DFT results

At the PBEsol level, FeB-type TiSi (Pnma) shows a density of states within about 0.4 eV of the Fermi level of 0.399 states/eV per atom. According to rVV10, an ultrathin sheet of Bi3Se4 (R-3m) (2 layers) has a density of states within about 0.2 eV of the Fermi level of 0.360 states/eV per atom. According to r2SCAN+D3(BJ), a sheet of BiSb5Te9 (Cm) (2 layers) has a mean distance to the nearest neighbour of 3.025 Å, a height between the outermost atoms of 17.85 Å and a mean spacing of the layers of 10.41 Å. When CdS (F-43m) is measured, the volume is 24.81 Å³/atom (diffraction). At the PBEsol level, hawleyite (CdS) shows a volume of 24.8 Å³/atom. According to r2SCAN, Ti3ZrGe4Si4 (C222) has a density of states within about 0.4 eV of the Fermi level of 0.328 states/eV per atom and an energy of mixing from TiGeSi and ZrGeSi in the F222 structure of 16.77 meV/atom. At the r2SCAN level, the (100) RuSc3C4 surface (Immm) (6.6 Å film) shows a surface energy of 2.23 J/m2. At the PBEsol level, In(Sn) (site 2 of 2) in Sn4Pb2Se3Te3 (P2/m) (1 in 8) shows a substitution energy of 0.15 eV. According to HSE06@PBE, the (010) surface of GeSi2N4 (P21/m) (4.4 Å film) has a calculated smallest direct gap of 2.024 eV. At the rVV10 level, an ultrathin sheet of Sn2GeZnO4 (Pm) (2 layers) (remark: doubtful) shows an ionization energy of 4.30 eV. According to r2SCAN, the (110) half-Heusler MnNiSb surface (F-43m) (8.2 Å film) (remark: doubtful: it includes the strain energy of another functional's geometry) has a surface energy of 1.31 J/m2. At the HSE06@PBE level, the (11-20) SnPb2S2Se surface (P3m1) (6.4 Å film) shows a calculated band gap of 0.86 eV. According to r2SCAN, neutral Vac(Si) (site 2 of 3) in ordered Zr0.25Ti0.75Si (Cmc21) (32-atom cell, from the pure elements) has a formation energy of 2.80 eV. At the r2SCAN level, the (0001) hcp Pd surface (11.4 Å film) shows a density of states within about 0.2 eV of the Fermi level of 2.092 states/eV per atom. According to r2SCAN+D3(BJ), an ultrathin sheet of B4N3P (R-3m) (3 layers) has a cleavage energy of 0.32 J/m2. At the revPBE+D3(BJ) level, the (11-20) surface of ZnSiN2 (P3m1) (9.1 Å film) shows an electron affinity of 3.86 eV. According to PBE, neutral O(i) in B1 AgCl (32-atom cell) has a largest shift of a host atom of 0.717 Å.